Simulation summary

Crystal & Space group & Functional & Result & experimental value \\
\hline
Cr7C3 & Pnma & PBE+D3 & lattice parameter along the a axis 4.456 angstrom; length of lattice vector b 6.866 angstrom; lattice parameter c 11.964 angstrom & a = 4.526, b = 7.01, c = 12.142 Å (diffraction, on the paper's own axes) \\
hcp Re & - & optB88-vdW & aggregate shear modulus 170 GPa; Young's modulus (isotropic average) 440 GPa; orientation-averaged Poisson's ratio 0.297; stiffness matrix element C11 600 GPa; stiffness matrix element C12 264 GPa; stiffness matrix element C13 219 GPa & shear modulus 180 GPa (polycrystal), Young's modulus 462 GPa (hexagonal close-packed, 293 K), Poisson's ratio 0.3 (hcp), C11 618.2 GPa (hexagonal, single crystal, 298 K), C12 275.3 GPa (hexagonal, single crystal, 298 K), C13 195.9 GPa (hexagonal, single crystal, 293 K, ultrasonic) \\
Td-WTe₂ & - & vdW-DF3-opt2 & average volume per atom 25.9 Å^3/atom & - \\
In(OH)₃ & R3̄ & HSE06 & calculated band-gap energy 4.65 eV & In(OH)3 (Im-3): band gap 5.17 eV \\